Computed values

Q: What does r2SCAN+rVV10 give for C7H7NS4W (P-1)?
A: The cell volume per atom is 12.8 Å3/atom.
In experiments on C7H7NS4W (P-1), the volume is 13.30 Å³/atom (296 K, diffraction).

Task: estimate the r²SCAN result for tetragonal TiVW6 (P4/mmm).
Answer: average QTAIM charge of Ti 1.24 e, average QTAIM charge of V 0.85 e and average QTAIM charge of W -0.35 e

Q: What does r²SCAN give for tetragonal ZrMnGe2 (P4/nmm)?
A: The interband part of Im ε(ω) at a photon energy of 3 eV is 17 and the interband part of Im ε(ω) at a photon energy of 5 eV is 12.

Q: What does r²SCAN give for rhombohedral Ag12Au6Al (R-3)?
A: The Ag 4d electron count per atom (filled states) is 9.9, the occupied Ag 4d band center relative to the Fermi level is -4.59 eV, the Au 5d electron count per atom (filled states) is 9.8, the occupied Au 5d band center relative to the Fermi level is -4.57 eV, the Al 3p electron count per atom (filled states) is 2.7 and the occupied Al 3p band center relative to the Fermi level is -4.30 eV.

Q: What does r²SCAN give for Zr3Ni2Rh2As4 (Pm)?
A: The C46 is 2.1 GPa.

Q: What does r²SCAN give for orthorhombic FeNi2 (Immm)?
A: The principal EFG component V_zz at the Fe site is 1.53 ×10²¹ V/m², the η_Q(Fe) is 0.08, the principal EFG component V_zz at the Ni site is -2.65 ×10²¹ V/m², the η_Q(Ni) is 0.56, the Ni quadrupolar coupling magnitude is 10.4 MHz and the position of the highest-frequency peak in the nickel NQR spectrum is 5.45 MHz.

Q: What does r²SCAN give for tetragonal TiNb3Mn4 (P4/mmm)?
A: The nearest-neighbour Nb–Mn distance is 2.60 angstrom and the nearest-neighbour Ti–Mn distance is 2.62 angstrom.

Q: What does r²SCAN give for tetragonal CaY2Ni (P4/mmm)?
A: The d ln μ/d ln V of the magnetic moment μ is 3.57 and the incompressibility K is 42.4 GPa.

Q: What does HSE06 give for cubic Tl2MgCoF6 (Fm-3m)?
A: The calculated E_g is 5.00 eV.

Q: What does r2SCAN+rVV10 give for triclinic C2H18MgN2O12S2 (P-1)?
A: The cell volume per atom is 8.2 Å3/atom.
As measured, C2H18MgN2O12S2 (P-1) has a volume of 8.56 Å³/atom (293 K, diffraction).

Task: estimate the r2SCAN+U shifted to the HSE06 gap result for SrMnGe2O6 (C2/c).
Answer: n_∞ 1.81, high-frequency dielectric constant 3.28, optical constant n at 589 nm 1.84, long-wavelength birefringence 0.050, birefringence Δn at 589 nm 0.054 and reciprocal dispersive power 36

Q: What does r²SCAN give for Y3RhSn3Ge2 (P-62m)?
A: The interband part of Im ε(ω) at a photon energy of 3 eV is 16 and the interband part of Im ε(ω) at a photon energy of 5 eV is 7.9.

Task: estimate the r²SCAN result for tetragonal CaRuSn4 (I4/mcm).
Answer: density of states at the Fermi energy including spin-orbit interaction 0.30 per eV per atom

Q: What does r2SCAN+U give for monoclinic MnRh2TeO8 (P2/m)?
A: The formation enthalpy is -1.26 eV per atom.

Task: estimate the r2SCAN+U result for CoVO4 (Cmcm).
Answer: cell volume per atom 10.6 Å3/atom

Task: estimate the r2SCAN+rVV10 result for trigonal Gd2GeBr2 (P-3m1).
Answer: ΔE to next VB (same spin) 0.01 eV